Simulation summary

Compound  Symmetry  Case  Method  Result  experiment
Co$_{4}$MoTi$_{5}$  P4/mmm  ε$_{biax}$ = +1.5% in the (110) plane, all other strains zero  DFT-r2SCAN  lowest zone-centre optic mode frequency (negative when imaginary) 59.35 cm⁻¹  -
BeTe  F-43m  +6.75% shear strain between [110] and [001]  PBEsol+D3(BJ)  lowest zone-centre optic mode frequency (negative when imaginary) 478.6 cm⁻¹; ⟨ε$_{∞}$⟩ 7.670; isotropically averaged refractive index n(λ → ∞) 2.769  unstrained BeTe (F-43m): electronic permittivity = 6.9, refractive index = 2.65 (at 589 nm)
germanium telluride (GeTe)  R$\bar{3}$m  -  rVV10  lowest zone-centre optic mode frequency (negative when imaginary) 41.10 cm⁻¹  -
ordered Hg$_{0.25}$Zn$_{0.75}$Te  P3m1  -  DFT-PBEsol  lowest zone-centre optic mode frequency (negative when imaginary) 22.21 cm⁻¹  -
Lu2In2S  R-3m  on the lattice of Sc2In2S  DFT-r2SCAN  lowest zone-centre optic mode frequency (negative when imaginary) 50.81 cm⁻¹  -
Y2PdAuAl4  Amm2  -  DFT-PBEsol  lowest zone-centre optic mode frequency (negative when imaginary) 94.05 cm⁻¹; λ 0.238; electron MFP at room temperature 12.61 nm  -
ordered Si$_{0.5}$Sn$_{0.25}$Ge$_{0.25}$  Cc  uniaxial [001] strain of -1%  DFT-r2SCAN  lowest zone-centre optic mode frequency (negative when imaginary) 78.80 cm⁻¹  -
D019 Ir$_{3}$Mo  -  (0001) plane strained biaxially by +0.75%  DFT-r2SCAN  lowest zone-centre optic mode frequency (negative when imaginary) 97.27 cm⁻¹  -